First-principles data

4H-silicon carbide (P63mc, hexagonal), +4.5% (0001) biaxial strain | GW (G₀W₀@PBEsol) | calculated E_g: 2.60 eV [experimental value: unstrained SiC (4H, P63mc): band gap 3.2 eV (298 K)]
Cd2Mg3O5 (Immm, orthorhombic) | PBEsol | maximum distance from Cd to its first-shell neighbors: 2.408 Å
scandium niobate (P-4m2, tetragonal), pressurized to 8 GPa | PBEsol | calculated E_g: 1.83 eV [experimental value: ScNbO4 (monoclinic wolframite-type, P2/c) at ambient pressure: band gap 4.8 eV (powder, UV-vis diffuse reflectance)]
SnPtCuAg (F-43m, cubic) | PET-OMat-S (machine-learned potential) | E_form: -0.12 eV atom⁻¹
Co7Ta4Ge6 (Im-3m, cubic) | PBE | electronic DOS in a window of about ±0.4 eV centered on the Fermi energy: 0.785 states/eV per atom | spin polarization near the Fermi level: 16.77 % | isotropic shear modulus μ (Hill approximation): 87.47 GPa | Hill-averaged Young's modulus: 229.2 GPa | c11: 300.2 GPa | c12: 151.4 GPa
Zn3MgO4 (Amm2, orthorhombic), uniaxial [100] strain of +2% | PET-OMAD-S (machine-learned potential) | strain energy per atom: 1.845 meV per atom | σ (uniaxial, tension positive): 2.414 GPa
PbSe, sheet, -0.5% uniaxial strain in its plane, at right angles to a shortest lattice vector | r2SCAN | valence band maximum below the vacuum level: 4.58 eV
Ge2SbAlTe5 (P3m1), +2% biaxial strain in the (0001) plane | LDA | mean atomic volume: 27.7 Å³ per atom
W2CoTa (F-43m, cubic) | SevenNet-0 (machine-learned potential) (remark: not the ground state) | isotropic shear modulus μ (Hill approximation): 40.86 GPa | Hill-averaged Young's modulus: 117.0 GPa | c11: 319.1 GPa | c12: 266.5 GPa | c44: 54.93 GPa | polycrystalline Poisson's ratio ν (Hill average): 0.431
WCu2Na2O6 (C2/m, monoclinic) | r2SCAN+rVV10 (remark: doubtful: it includes the strain energy of another functional's geometry) | E_form: -1.66 eV atom⁻¹
ScB3N4 (Pmm2, orthorhombic) | LDA | electronic DOS in a window of about ±0.2 eV centered on the Fermi energy: 0.150 states/eV per atom
cubic boron phosphide, uniaxial [111] strain of -1.5% | GW (G₀W₀@PBE) | calculated E_g: 1.82 eV [experimental value: unstrained BP (adamantine, F-43m): band gap 2.0 eV (300 K)]
AuSbPF (P3m1, trigonal) | PBE+D3(BJ) | a-axis lattice constant: 4.121 Å | lattice parameter c: 5.987 Å | D_calc: 6.951 g/cc | mean distance to the closest neighbouring atom: 2.392 Å
Al3NiRu (I4mm, tetragonal) | PBE | electronic DOS in a window of about ±0.2 eV centered on the Fermi energy: 0.318 states/eV per atom | Drude plasma energy ħω_p averaged over directions: 4.039 eV | Drude ħω_p (ab-plane component): 4.611 eV | Drude plasma energy ħω_p along the c axis: 2.535 eV | ⟨ρλ⟩ (orientational average): 16.37 10⁻¹⁶ Ω m² | product of resistivity and electron mean free path in the ab plane: 12.69 10⁻¹⁶ Ω m²
BaSrHf2O6 (P4/mmm), on the lattice of BaSrTi2O6 | PBE | mean distance to the closest neighbouring atom: 2.150 Å | average distance from the Hf site to its 6 nearest neighbors: 1.993 Å
TaSiC2 (P63mc, hexagonal) | PBEsol | electronic DOS in a window of about ±0.2 eV centered on the Fermi energy: 0.342 states/eV per atom